DFT results

| compound | symmetry | system | experiment | theory | result |
|---|---|---|---|---|---|
| SrIrRh | Imma | - | - | PBEsol | cell volume per atom 18.5 Å³ per atom |
| TiV2Ga3 | Cmmm | -2.4% uniaxial strain along [010] | - | r²SCAN | lowest zone-center optical phonon frequency (negative if imaginary) 171.1 1/cm |
| SiO2 | C2 | - | SiO2 (P42/mnm): optical gap 8.75 eV (single crystal, 290 K, optical absorption threshold) | evGW0@r²SCAN | calculated min. direct gap 9.174 eV |
| Heusler NbRu2Al | - | -0.8% uniaxial strain along [001] | - | r²SCAN | lowest zone-center optical phonon frequency (negative if imaginary) 206.1 1/cm |